Cu4ZrS4 (copper zirconium sulfide) (I-42m) by DFT-LDA -> volume per atom 17.4 Å³ per atom
CaOsRuO6 (calcium osmium ruthenium oxide) (P312), in the unit cell of SrOsRuO6 by PBEsol+SOC -> max. atomic spin moment ms 0.000 μB
Mn3ZnC (manganese zinc carbide) (Pm-3m), (110) biaxial strain, ε∥ = +2.4%, ε⊥ = 0 by r2SCAN meta-GGA -> DOS near EF (about ±0.2 eV) 0.390 states/eV per atom, spin polarisation near the Fermi level -8.95 %, max. atomic spin moment ms 3.351 μB, average in-plane normal stress (+ tensile, − compressive) 6.201 GPa [experimental value: unstrained Mn3ZnC (Pm-3m): ordered moment 1.3 μB (powder, for Mn, 295 K, neutron diffraction)]
Fr2MoCuI6 (francium molybdenum copper iodide) (Fm-3m), at p = 0.5 GPa by PBEsol+SOC (remark: not the ground state) -> max. atomic spin moment ms 2.402 μB, highest atom-resolved orbital moment mL in absolute value 0.005 μB
LaZrZn2Sb2 (lanthanum zirconium zinc antimonide) (P-3m1) by DFT (PBEsol) -> DOS near EF (about ±0.2 eV) 0.604 states/eV per atom, G_VRH 22.49 GPa, isotropic Young's modulus in the Voigt–Reuss–Hill (VRH) scheme 61.24 GPa, elastic modulus C11 116.9 GPa, elastic modulus C12 77.74 GPa, elastic modulus C13 68.05 GPa
MgB2GeO6 (R-3) by r2SCAN meta-GGA -> hole effective mass mh* harmonically averaged over directions 1.444 mₑ, G_VRH 110.0 GPa, isotropic Young's modulus in the Voigt–Reuss–Hill (VRH) scheme 272.0 GPa, elastic modulus C11 422.6 GPa, elastic modulus C12 113.8 GPa
RaNaSF (P4/nmm) by HISS -> minimum optical phonon frequency ω_min at the Γ point (imaginary modes negative) 60.63 cm-1
In2Te (indium telluride) (C2/m), -4.5% (001) biaxial strain by WC -> DOS near EF (about ±0.2 eV) 0.300 states/eV per atom
BaO (barium oxide) (P42/mnm) by PBEsol0 -> calculated smallest valence-to-conduction band gap at the same k-point 3.777 eV [experimental value: BaO (NaCl type, Fm-3m): smallest direct gap 3.98 eV (single crystal, 2 K, direct gap at X point)]
RbKCl2F2 (Cmcm) by r2SCAN meta-GGA -> average high-frequency dielectric constant 2.508, long-wavelength refractive index n∞ averaged over polarisation directions 1.584
Zn3ScAlS6 (R3m) by GAM (remark: doubtful: the gap is so narrow that the bands may be inverted) -> me* 0.74 mₑ
Co3AlNi2 intermetallic (P3m1) by HISS -> volume per atom 12.3 Å³ per atom